When a S dopant on an O site (S_O) (site 3 of 3) in Hf3O8V (space group #12) (1 in 32) is calculated with r²SCAN+D3(BJ), the calculated maximum gap around the Fermi energy is 0.727 eV and the calculated energy gap between occupied and unoccupied states is 0.727 eV. We ran GW (G0W0@PBE) on MgHgSeTe (space group Pmm2) and found that its calculated maximum gap around the Fermi energy is 0.887 eV and its calculated energy gap between occupied and unoccupied states is 0.887 eV. We ran HSE on the neutral Ti self-interstitial (Ti_i) in Nb2O8TiZn (space group #3) (24-atom cell) and found that its calculated maximum gap around the Fermi energy is 2.861 eV, its calculated energy gap between occupied and unoccupied states is 0.000 eV, its total spin magnetic moment of the cell is 2 μB and its maximum site-projected spin moment is 0.733 μB. When a vanadium dopant on a Cr site in CoCrCu2O4 (space group #12) (1 in 4) is calculated with HSE, the calculated maximum gap around the Fermi energy is 2.354 eV, the calculated energy gap between occupied and unoccupied states is 2.354 eV, the total spin magnetic moment of the cell is 1 μB and the maximum site-projected spin moment is 2.569 μB. When a Si dopant on a Mo site (Si_Mo) (4-fold site) in β′-MoO3 (1 in 8) is calculated with HSE (remark: doubtful: the cell isn't fully relaxed), the calculated maximum gap around the Fermi energy is 2.604 eV, the calculated energy gap between occupied and unoccupied states is 2.604 eV, the total spin magnetic moment of the cell is 2 μB and the maximum site-projected spin moment is 0.763 μB. Experimentally, undoped MoO3 (Pnma) has an optical gap of 3.1 eV (commercial sample, approximate, optical absorption edge). We ran revTPSS on a Cd dopant on a Bi site (Cd_Bi) (site 1 of 3) in pavonite (AgBi3S5) (1 in 18) and found that its calculated maximum gap around the Fermi energy is 0.646 eV and its calculated energy gap between occupied and unoccupied states is 0.000 eV. In the lab, undoped AgBi3S5 (C2/m) shows a band gap of 0.6 eV (polycrystal, 295 K, diffuse reflectance absorption edge). When a Li dopant on a Si site (Li_Si) in O4SiZr (space group #141) (1 in 6) is calculated with r²SCAN, the calculated maximum gap around the Fermi energy is 4.053 eV and the calculated energy gap between occupied and unoccupied states is 0.000 eV. When undoped O4SiZr (body-centred tetragonal, I41/amd) is measured, the band gap is 6.5 eV (approximate experimental value). When S substituting for Se in Cu2CdSiSe4 (space group I-42m) (1 in 16) is calculated with HSE, the calculated maximum gap around the Fermi energy is 1.568 eV and the calculated energy gap between occupied and unoccupied states is 1.568 eV. When a Sb dopant on a P site (Sb_P) in FeO5PZn (space group #2) (1 in 4) is calculated with HISS (remark: doubtful), the calculated maximum gap around the Fermi energy is 4.508 eV. We ran HSE on a neutral vacancy on the Zn sublattice (V_Zn) in Hg3S2Se2Zn (space group #35) (32-atom cell) and found that its calculated maximum gap around the Fermi energy is 0.816 eV and its calculated energy gap between occupied and unoccupied states is 0.000 eV. We ran TASK on chalcopyrite CuGaSe2 (space group #122) and found that its calculated maximum gap around the Fermi energy is 1.063 eV and its calculated energy gap between occupied and unoccupied states is 1.063 eV. As measured, CuGaSe2 (I-42d) has a band gap of 1.7 eV (chalcopyrite). When a neutral vacancy on the Se sublattice (V_Se) in ordered Mg0.75Cd0.25Se (space group #215) (32-atom cell) is calculated with GGA-PBEsol, the calculated maximum gap around the Fermi energy is 1.973 eV and the calculated energy gap between occupied and unoccupied states is 1.973 eV. We ran evGW0@r²SCAN on Pt substituting for Hf in tetragonal SrHfO3 (space group I4/mcm) (12.5% Pt) and found that its calculated maximum gap around the Fermi energy is 4.642 eV and its calculated energy gap between occupied and unoccupied states is 4.642 eV. Measurements on undoped SrHfO3 (cubic perovskite, Pm-3m) find a band gap of 6.1 eV. When a neutral vacancy on the P sublattice (V_P) (next to 4 Ga) in As2Ga3InP2 (space group #38) (32-atom cell) is calculated with HSE (remark: doubtful), the calculated maximum gap around the Fermi energy is 0.603 eV. We ran HSE on a Cs dopant on a Ba site (Cs_Ba) in Ba3NaO6Ru (space group #167) (1 in 12) (remark: not the ground state) and found that its calculated maximum gap around the Fermi energy is 1.813 eV, its total spin magnetic moment of the cell is 11 μB and its maximum site-projected spin moment is 1.817 μB. We ran r²SCAN on a Cl dopant on a S site (Cl_S) in GaPSSe3 (space group #1) (1 in 6) (remark: doubtful) and found that its calculated maximum gap around the Fermi energy is 0.772 eV. When a P dopant on a N site (P_N) in Li8N2Te (space group #109) (1 in 8) is calculated with HSEsol, the calculated maximum gap around the Fermi energy is 2.968 eV and the calculated energy gap between occupied and unoccupied states is 2.968 eV. When Ba2F6Mg (space group #164) is calculated with optB86b-vdW, the calculated maximum gap around the Fermi energy is 7.538 eV and the calculated energy gap between occupied and unoccupied states is 7.538 eV. When P substituting for N in K2NiPbN6O12 (space group Fm-3) (1 in 12) is calculated with HSE, the calculated maximum gap around the Fermi energy is 3.357 eV, the calculated energy gap between occupied and unoccupied states is 3.357 eV, the total spin magnetic moment of the cell is 4 μB and the maximum site-projected spin moment is 1.649 μB. When a La dopant on an Y site (La_Y) in scheelite-type O4VY (1 in 4) is calculated with optB88-vdW, the calculated maximum gap around the Fermi energy is 2.788 eV and the calculated energy gap between occupied and unoccupied states is 2.788 eV. Measurements on undoped O4VY (I41/amd) find a band gap of 3.8 eV. When a Sn dopant on an Al site (Sn_Al) (site 1 of 2) in Al2In5P7 (space group #1) (1 in 4) is calculated with GGA-PBEsol, the calculated maximum gap around the Fermi energy is 0.832 eV and the calculated energy gap between occupied and unoccupied states is 0.000 eV. We ran DSH on AgIn5Te8 (space group #111) and found that its calculated maximum gap around the Fermi energy is 1.258 eV and its calculated energy gap between occupied and unoccupied states is 1.258 eV. In the lab, it shows a band gap of 1.11 eV (optical). We ran HSE on a Sb dopant on a S site (Sb_S) in BCu2InS4 (space group #82) (1 in 20) and found that its calculated maximum gap around the Fermi energy is 0.989 eV, its calculated energy gap between occupied and unoccupied states is 0.767 eV, its total spin magnetic moment of the cell is 1 μB and its maximum site-projected spin moment is 0.158 μB. We ran HSE on a Ta dopant on a Mg site (Ta_Mg) in cubic MgO2 (1 in 8) and found that its calculated maximum gap around the Fermi energy is 3.370 eV, its calculated energy gap between occupied and unoccupied states is 3.370 eV, its total spin magnetic moment of the cell is 3 μB and its maximum site-projected spin moment is 0.689 μB. As measured, MgO2 (Pa-3) has an optical gap of 4.41 eV (nanostructure, UV-Vis absorption).